r²SCAN+rVV10 gives the Ca-Y compound CaY3 in P-6m2, #187 (remark: the magnetic order is undecided) a largest atomic moment of 0.33 μB, a magnetisation of 0.02 T, a size of the spin polarisation at Fermi level of 21 % and a lead of parallel spins over the best other order of -8 meV per magnetic atom.
DFT-r2SCAN gives the Mn-Os compound MnOs in P-6m2, #187 a largest atomic moment of 3.28 μB, a magnetisation of 0.00 T, a size of the spin polarisation at Fermi level of 0.00 % and a lead of parallel spins over the best other order of -283 meV per magnetic atom.
DFT-r2SCAN predicts that the Gd-Ru-Al compound GdRu2Al10 in Cmcm, #63 has a largest atomic moment of 7.14 μB, a magnetisation of 0.00 T, a size of the spin polarisation at Fermi level of 0.00 % and a lead of parallel spins over the best other order of -8 meV per magnetic atom.
DFT-r2SCAN predicts that Na2MgTl in P63/mmc has a largest atomic moment of 0.07 μB, a magnetisation of 0.04 T and a size of the spin polarisation at Fermi level of 19 %.
DFT-r2SCAN gives Ni2Rh in Immm a largest atomic moment of 0.93 μB, a magnetisation of 0.86 T and a lead of parallel spins over the best other order of 84 meV per magnetic atom.
r²SCAN+U predicts that Fe2Sc4O9 in P-3c1 has a largest atomic moment of 3.99 μB, a magnetisation of 0.00 T and a lead of parallel spins over the best other order of -3.5 meV per magnetic atom.
DFT-r2SCAN gives the Ni-Cu-Zn compound Ni3Cu4Zn in P4mm, #99 (remark: the magnetic order is undecided) a largest atomic moment of 0.36 μB, a magnetisation of 0.12 T, a size of the spin polarisation at Fermi level of 53 % and a lead of parallel spins over the best other order of 1 meV per magnetic atom.
r²SCAN+U predicts that heterosite ferric phosphate has a largest atomic moment of 3.97 μB, a magnetisation of 0.00 T and a lead of parallel spins over the best other order of -56 meV per magnetic atom. In experiments on FePO4 (Pnma), the ordered moment is 4.15 μB (for Fe, at 2 K, by neutron diffraction, on a powder).
DFT-r2SCAN gives Mn5Ni8Sn3 in R-3m a largest atomic moment of 3.82 μB, a magnetisation of 1.25 T, a size of the spin polarisation at Fermi level of 34 % and a lead of parallel spins over the best other order of 10 meV per magnetic atom.
r²SCAN+U gives lithium nickel vanadate in P4122, #91 (remark: the magnetic order is undecided) a largest atomic moment of 1.67 μB, a magnetisation of 0.34 T and a lead of parallel spins over the best other order of 0.0 meV per magnetic atom.
DFT-r2SCAN gives FeCoP in Pnma a largest atomic moment of 2.15 μB, a magnetisation of 0.78 T and a lead of parallel spins over the best other order of 32 meV per magnetic atom.
DFT-PBEsol predicts that the hafnium nitride Hf4N3 in R3m, #160 (remark: the magnetic order is undecided) has a largest atomic moment of 0.08 μB, a magnetisation of 0.08 T and a size of the spin polarisation at Fermi level of 32 %.